## tetragonal Ba2CoPtN (space group P4/mmm), at 2 GPa
r2SCAN meta-GGA results
magnetic moment: 0.00 μB/atom

## tetragonal RbSbV2O6 (space group I-42m), at 3 GPa
DFT (PBEsol) results
magnetic moment: 0.04 μB/atom

## tetragonal NiPO4 (space group I41/a), at 6 GPa
PBEsol+SOC results
magnetic moment: 0.47 μB/atom

## tetragonal Cs2NaFeClF5 (space group I4mm)
mBJ results
magnetic moment: 0.50 μB/atom

## Ni2CoGaO6 (space group R3), +2% biaxial strain in the (0001) plane
r2SCAN meta-GGA results
magnetic moment: 0.20 μB/atom

## rhombohedral CsOsF6 (space group R-3m), +1% uniaxial strain along [1-100]
DD-RSH-CAM results
magnetic moment: 0.38 μB/atom

## tetragonal Sr2FeTaO6 (space group P4/mmm)
DFT-LDA results
magnetic moment: 0.37 μB/atom

## rhombohedral Zn2In3MnS8 (space group R-3m)
HSE06 hybrid DFT results
magnetic moment: 0.29 μB/atom

## pyrite-type MnTe2
rev-vdW-DF2 results
magnetic moment: 0.36 μB/atom

## monoclinic CoPt3 (space group C2/m), spins 90° spiral
AM05 results
magnetic moment: 0.00 μB/atom
lab value: Co0.25Pt0.75 (Pm-3m): saturation moment per atom 0.7 μB

## cubic perovskite TlNiF3 (space group Pm-3m)
DFT (PBEsol) results
magnetic moment: 0.00 μB/atom
lab value: TlNiF3 (6H, P63/mmc): saturation moment per atom 0.084 μB (77 K)

## tetragonal TaRhNiZn (space group I-4m2), on the lattice of TaRhPtZn
OFR2 results
magnetic moment: 0.00 μB/atom